HSE06 gives InAl3P4 (P-4m2) (on the lattice of InGa3P4) a theoretical smallest direct gap of 2.269 eV.
revPBE+D3(BJ) gives ZnTe (F-43m) (-2.4% biaxial strain in the (001) plane) a volume of 27.2 Å³ per atom. As measured, unstrained ZnTe (F-43m) has a volume of 28.22 Å³/atom (diffraction).
PET-OMat-S+D3(BJ) (machine-learned potential) gives rock-salt BaS (Fm-3m) (+1.5% biaxial strain in the (111) plane) a volume of 33.1 Å³ per atom. In experiments on unstrained BaS (Fm-3m), the volume is 32.58 Å³/atom (diffraction).
PBE0 predicts that C (Fd-3m) (-0.8% biaxial strain in the (001) plane) has a theoretical smallest direct gap of 7.711 eV. In experiments on unstrained C (Fd-3m), the smallest direct gap is 7.3 eV (ultraviolet reflectance with Kramers-Kronig analysis).